When Pt4Ni6LiAu [#139] is calculated with AM05, the near-Fermi-level density of states (DOS, window half-width ≈ 0.4 eV) is 1.366 states/eV per atom, the DOS spin polarization near EF is -34.75 % and the maximum local spin moment is 0.647 μ_B.
We ran hybrid DFT (HSE06) on CaLuZn [I4mm] (remark: without LO-TO splitting) and found that its ω_max(Γ) is 165 cm^-1.
We ran hybrid DFT (HSE06) on alpha-W and found that its near-Fermi-level density of states (DOS, window half-width ≈ 0.2 eV) is 0.300 states/eV per atom and its mean Fermi velocity ⟨vF⟩ is 9.961 10⁵ m/s.
When SnHf2SiO8 [Cmmm] (on the lattice of SnGe2SiO8) is calculated with hybrid DFT (HSE06), the calculated Eg is 4.17 eV.
In the lab, Ga (Cmce) at ambient pressure shows a highest zone-centre phonon of 246 cm⁻¹ (Raman scattering). When Ga [#166] (P = 2 GPa) is calculated with DFT (r2SCAN) (remark: without LO-TO splitting), the ω_max(Γ) is 299 cm^-1.
When Hf2In2N [#166] (P = 12 GPa) is calculated with DFT (r2SCAN), the calculated Eg is 0.00 eV.
When K2AcLaO4 [#10] is calculated with DFT-LDA, the calculated Eg is 3.22 eV.
When V3MoSi2 [#42] is calculated with DFT (PBEsol), the lowest ω_opt(Γ) (< 0 if imaginary) is 139.6 cm^-1, the λep is 0.730 and the 300 K electron mean free path is 1.980 nm.
In experiments on unstrained MnNi3 (Pm-3m), the ordered moment is 3.18 μB (for Mn, ordered alloy, average Mn moment). We ran rVV10+SOC on L12 MnNi3 (uniaxial strain ε = -2% along [110]) and found that its near-Fermi-level density of states (DOS, window half-width ≈ 0.2 eV) is 1.077 states/eV per atom, its maximum local spin moment is 3.083 μ_B and its magnitude of the largest atomic orbital magnetic moment is 0.023 μ_B.
When ordered In0.5Ga0.5Te [#160] is calculated with r2SCAN+D3(BJ), the theoretical density is 5.519 g/cm³, the mean nearest-neighbor separation is 2.680 Å, the length of lattice vector a is 4.191 Å, the c is 52.19 Å and the ⟨dNN⟩ (Te site, 3-fold coordination) is 2.759 Å.
We ran DFT (PBEsol) on Cd3S2Se [#71] (P = 0.5 GPa) and found that its near-Fermi-level density of states (DOS, window half-width ≈ 0.2 eV) is 0.171 states/eV per atom.
We ran DFT (PBEsol) on SbInS3 [#11] and found that its E_form is -0.44 eV atom⁻¹.
We ran DFT (PBEsol) on ordered Ta0.5Nb0.5 [#67] and found that its near-Fermi-level density of states (DOS, window half-width ≈ 0.2 eV) is 1.433 states/eV per atom, its mean Fermi velocity ⟨vF⟩ is 4.439 10⁵ m/s, its intraband plasma frequency ωp (isotropic average) is 8.371 eV and its orientation-averaged ρλ product is 4.375 10⁻¹⁶ Ω m².
When Nb5Mo [#65] is calculated with DFT (PBEsol) (remark: without LO-TO splitting), the ω_max(Γ) is 236 cm^-1.
When MoPt3 [#194] is calculated with hybrid DFT (HSE06), the E_form is -0.28 eV atom⁻¹.
When BaMgBiBr [R-3m] is calculated with DFT (PBEsol), the Debye temperature (elastic) is 173.8 K.
As measured, WSe2 (layer-type, P63/mmc) has a band gap of 1.2 eV. We ran hybrid DFT (HSE06) on 3R-WSe2 [#160] and found that its calculated Eg is 1.54 eV.
When Mg2Cd3S4Se [Imm2] (+1.5% biaxial strain in the (001) plane) is calculated with DFT (PBEsol), the calculated Eg is 1.60 eV.
When Pb4SnS4Se [#166] is calculated with hybrid DFT (HSE06) (remark: doubtful), the conduction-band effective mass is 0.15 mₑ.
We ran PBEsol+D3(BJ) on B3PAsSb [#156] (remark: doubtful: it includes the strain energy of another functional's geometry) and found that its E_form is 0.07 eV atom⁻¹.
We ran r2SCAN+D3(BJ) on Ba2V2Se2OF2 [#139] (remark: not the ground state) and found that its total magnetic moment per atom is 0.67 Bohr magnetons per atom.
When Ga2AlB3N2P4 [Cm] (+1.5% biaxial strain in the (001) plane) is calculated with DFT (r2SCAN), the elastic strain energy is 5.268 meV per atom and the average in-plane stress (tensile positive) is 4.186 GPa.
When Rh10SnPb [#12] is calculated with hybrid DFT (HSE06), the near-Fermi-level density of states (DOS, window half-width ≈ 0.4 eV) is 0.781 states/eV per atom, the maximum phonon frequency at Γ (simulation cell) is 223.9 cm^-1 and the ΔH_mix relative to Rh5Sn (Cmmm) and Rh5Pb (Cmmm) is 1.920 meV per atom.
We ran DFT (PBEsol) on In2GaAl3N6 [#157] and found that its S-wave velocity of the polycrystalline material is 4.061 km s⁻¹ and its Debye temperature (elastic) is 585.8 K.
When InAl3P2As2 [R3m] (-1% biaxial strain in the (0001) plane) is calculated with hybrid DFT (HSE06), the calculated direct band gap is 2.542 eV, the elastic strain energy is 2.480 meV per atom and the average in-plane stress (tensile positive) is -1.753 GPa.
When ordered Sc0.5Al0.5N [#123] (-0.8% (001) biaxial strain) is calculated with hybrid DFT (HSE06), the calculated direct band gap is 1.779 eV.
As measured, unstrained LaH2 (Fm-3m) has a band gap of 0 eV (metallic, no gap). When fluorite-type LaH2 [#225] (+1% (110) biaxial strain) is calculated with hybrid DFT (HSE06), the calculated Eg is 0.00 eV.
When CuMn2InS4 [I-42m] (on the lattice of CuMn2InSe4) is calculated with hybrid DFT (HSE06) (remark: without LO-TO splitting), the ω_max(Γ) is 274 cm^-1.
When Au2AgAl [P4/mmm] is calculated with hybrid DFT (HSE06), the near-Fermi-level density of states (DOS, window half-width ≈ 0.2 eV) is 0.226 states/eV per atom.
We ran DFT (r2SCAN) on HfTi2 [#191] (remark: doubtful: two programs disagree under PBEsol) and found that its λep is 0.426.
We ran PET-OMAD-S (machine-learned potential) on ZnCd4S2Se3 [#160] ((0001) in-plane biaxial strain of +2%, no out-of-plane cell relaxation) and found that its lowest ω_opt(Γ) (< 0 if imaginary) is 26.60 cm^-1.
When Tl3ClBr2 [#164] is calculated with TM, the V/N is 34.8 Å³ per atom.